DFT results

RuPt3Al4 (P4/mmm) / r2SCAN meta-GGA / volume per atom 14.0 Å³ per atom
chalcopyrite MgSiP2 (I-42d), +1% uniaxial strain along [100] / PET-OMAD-S (machine-learned potential) / volume per atom 20.7 Å³ per atom; vs experiment: unstrained MgSiP2 (I-42d): volume = 20.65 Å³/atom (diffraction)
ordered Ba0.5Ca0.5Te (P4/mmm) / HSE06 hybrid DFT / volume per atom 38.6 Å³ per atom
Cu3 Se2 Te2 V1 (Cmm2), Cmm2 order / r2SCAN meta-GGA / volume per atom 23.7 Å³ per atom
Ni1 Y2 Zn1 (P4/mmm) / r2SCAN meta-GGA / volume per atom 20.8 Å³ per atom
C3 Sn2 (Imma) / HSE06+D3(BJ) (remark: doubtful: it relaxed to a cell whose proportions differ from the given one's by over 8%) / volume per atom 17.1 Å³ per atom
Ca2Cu3PdGe2P2 (C2), +1.6% biaxial strain in the (001) plane / DFT (PBEsol) / volume per atom 16.6 Å³ per atom
C4H5N3O2 (P1), +1.5% uniaxial strain along [100] / r2SCAN+D3(BJ) / volume per atom 9.3 Å³ per atom; vs experiment: unstrained C4H5N3O2 (P1): volume = 9.69 Å³/atom (105 K, diffraction)
Al1 Sn1 Ta4 (I422) / DFT (PBEsol) / volume per atom 17.9 Å³ per atom
C1 Mo2 N4 Ta3 (P3m1) / r2SCAN meta-GGA / volume per atom 10.6 Å³ per atom
Ga2 Ge1 Ir2 (P-3m1) / MACE-MPA-0 (machine-learned potential) (remark: doubtful: it relaxed to a cell whose proportions differ from the given one's by over 8%) / volume per atom 16.3 Å³ per atom
La2 Mg1 O6 Si1 (R-3) / DFT (PBEsol) / volume per atom 10.9 Å³ per atom
Ta4CoP (P4/mcc) / PET-OMat-S (machine-learned potential) / volume per atom 15.6 Å³ per atom
ordered Au3In0.5Al0.5 (P4/mmm) / HSE12s / volume per atom 17.7 Å³ per atom
Cd2SnMgO4 (Imm2) / DFT (PBEsol) / volume per atom 16.6 Å³ per atom
Ag4 Au2 Ni1 Pt1 (Pm) / CHGNet 0.3.0 (machine-learned potential) / volume per atom 16.8 Å³ per atom
Mn2GeCl6 (P-31m) / rev-vdW-DF2 / volume per atom 23.4 Å³ per atom
Br2 Cl1 H1 Na4 (P2/m) / r2SCAN meta-GGA / volume per atom 22.6 Å³ per atom
Ti1 W2 (P63/mmc) / rMS-RPBEl / volume per atom 17.1 Å³ per atom
Ba1 La1 N1 (P4/nmm) / r2SCAN meta-GGA / volume per atom 32.2 Å³ per atom
Pd5 Ru4 (I4/mmm) / GAM / volume per atom 14.9 Å³ per atom
ordered ScZrSe1.5S1.5 (Pm) / MACE-MPA-0 (machine-learned potential) / volume per atom 23.1 Å³ per atom
Cu2 O6 Sn1 Zn3 (P31m) / DFT (PBEsol) / volume per atom 12.4 Å³ per atom
antimony pentachloride (SbCl5) (P63/mmc), at 1.5 GPa / r2SCAN+D3(BJ) / volume per atom 28.0 Å³ per atom; vs experiment: SbCl5 (P63/mmc) at ambient pressure: volume = 32.43 Å³/atom (diffraction)